Ba8Sc2Cr4Hf5V2As2O20 [P4/mmm, no. 123], double counting: following, bands: pbesol, kelvin: 600
functional: PBEsol+DMFT at 600 K, paramagnetic
DMFT gap in the paramagnetic phase: 0.0 eV
DMFT local moment m_loc on long timescales: 1.91 Bohr magnetons
DMFT instantaneous local magnetic moment: 2.74 Bohr magnetons

Ta3C [C2/m, no. 12], NSP calculation
functional: r2SCAN
atomic volume: 15.0 Å³/atom

Mo3Fe [Pm-3n, no. 223]
functional: r2SCAN
shear modulus of elasticity: 118 GPa
Young's modulus (Y): 304 GPa

Au3SeF [P-1, no. 2]
functional: r²SCAN+rVV10
magnetic moment: 0.00 μ_B/atom

MgSnO [P3m1, no. 156]
functional: r²SCAN+rVV10
formation enthalpy: -1.56 eV per atom

Ca3Fe2C2H [I-4m2, no. 119]
functional: r2SCAN
shear modulus of elasticity: 36 GPa
Young's modulus (Y): 88 GPa

Sr7Ta4V2O21 [P1, no. 1]
functional: r2SCAN
atomic volume: 12.8 Å³/atom

Mn4Pd [I4/m, no. 87]
functional: r2SCAN
theoretical density: 7.38 g/cm³
energy relative to the most stable decomposition products: 5 meV per atom
cohesive energy per atom: 3.62 eV per atom
DOS at EF: 0.45 per eV per atom

BeO [Pnma]
functional: r2SCAN
ε∞ (r2SCAN): 2.76
measured: BeO (P63mc): electronic permittivity 3 (optical dielectric constant)

Rh4O3 [P321]
functional: r2SCAN
formation enthalpy: -0.54 eV per atom

Cu2NbO3 [P-1]
functional: r2SCAN
atomic volume: 13.2 Å³/atom

AuIn2GaO5 [P-3m1, no. 164]
functional: r2SCAN
formation enthalpy: -1.61 eV per atom

(11-23)-oriented GaBS3 surface [R-3c, no. 167]
functional: r2SCAN
γ_surf: 0.13 J/m²

MnAu6Zn [P6/mmm, no. 191]
functional: r2SCAN
atomic volume: 17.8 Å³/atom

Ta3SiBi2 [Cm]
functional: r²SCAN+rVV10
formation enthalpy: -0.23 eV per atom

copper(II) oxide (CuO) [P4/mbm, no. 127]
functional: r²SCAN+U
atomic volume: 10.2 Å³/atom
measured: CuO (C2/c): volume 10.13 Å³/atom (diffraction)

Li2CoO3 [Fddd, no. 70]
functional: r²SCAN+U
formation enthalpy: -1.68 eV per atom

OsSe6 [P1, no. 1]
functional: r²SCAN+rVV10
atomic volume: 22.9 Å³/atom

Ni2Al6O11 [P-1, no. 2]
functional: r²SCAN+U
shear modulus of elasticity: 120.3 GPa
Young's modulus (Y): 305 GPa

Ga27As25N2 [P1, no. 1]
functional: r2SCAN
magnetic moment: 0.00 μ_B/atom

holmium oxybromide (HoOBr) [R-3m, no. 166]
functional: HSE06
remark: 4f levels left out
calculated lowest direct bandgap: 5.28 eV

Na5LaO4 [Pmmn]
functional: r²SCAN0
formation enthalpy: -1.87 eV per atom

Bi2CdO6 [Pnnm]
functional: r2SCAN
formation enthalpy: -0.98 eV per atom

Sc2Zr5O10Se2S [R3m]
functional: r²SCAN+rVV10
calculated lowest direct bandgap: 1.55 eV